Computed values

formula  symmetry  case  functional  calculated band gap [eV]  expt.
In4P3As  P3m1, trigonal  +2.4% [0001] uniaxial strain, lateral dimensions fixed  DD-RSH-CAM  0.80  -
RbLi2Bi  Fm-3m  -  LC-ωPBE  4.90  -
Sc2InGa2N5  I4mm, tetragonal  -  DFT-HSE06  1.72  -
2H-tungsten disulfide  P63/mmc, hexagonal  -  DD-r2SCANH  1.51  band gap = 1.38 eV
gallium(III) sulfide (Ga2S3)  Pbcn, orthorhombic  -  DFT-HSE06  1.64  Ga2S3 (Cc): band gap = 3.2 eV
Zr2P2O  C2/m  -  HISS  0.00  -
Ba2Sr2AsSbI2  P2/m, monoclinic  -  DFT-r2SCAN  1.27  -
Cs3PS3  R3m, rhombohedral  -  DD-r2SCANH  4.21  -
Cs2Al2As2S  C2/m, monoclinic  -  DFT-HSE06  2.28  -
KRbAl2Te4  P2/m, monoclinic  -  evGW0@r2SCAN  3.28  -
Ga3AlPAs3  Pmm2, orthorhombic  -1.5% [010] uniaxial strain  DFT-HSE06  1.84  -
LaZnAl  C2/m  on the lattice of LaNiAl  LAK  0.00  -